With DFT-r2SCAN, we obtain for the (001) surface of ZnIn2SnP4 (I-4) (remark: may be polar) a surface energy γ of 1.03 J m-2.

With HSE06, with r2SCAN's spin-orbit correction, we obtain for TeSe<sub>2</sub> (No. 5) a theoretical band gap E<sub>g</sub> in the photovoltaic cell of 1.08 eV.

With DFT-r2SCAN, we obtain for the (103) surface of NbAs (I41md) a surface energy γ of 1.96 J m-2.

With r2SCANh, we obtain for Li<sub>4</sub>Ni<sub>3</sub>V<sub>3</sub>Sb<sub>2</sub>O<sub>16</sub> (No. 8) an electronic band gap (r2SCANh hybrid meta-GGA) of 0.89 eV and an offset of the lowest direct bandgap above the fundamental bandgap with the r2SCANh hybrid functional of 0.65 eV.

With DFT-r2SCAN, we obtain for In<sub>3</sub>Se<sub>2</sub>S<sub>2</sub> (No. 12) a volume of 25.1 Å^3/atom.

With DFT-r2SCAN, we obtain for σ-phase W (treated as non-magnetic) a volume of 16.2 Å^3/atom. Measurements on W (Im-3m) find a volume of 15.85 Å³/atom (diffraction).

Calculations on BeGaPSe (No. 160) with DFT-r2SCAN yield an enthalpy of formation of -0.68 eV/atom.

With DFT-HSE06, we obtain for Ag<sub>2</sub>BeSiS<sub>4</sub> (No. 7) a theoretical smallest valence-to-conduction band separation at the same k-point of 3.58 eV and a theoretical electronic band gap E<sub>g</sub> with SOC included of 3.54 eV.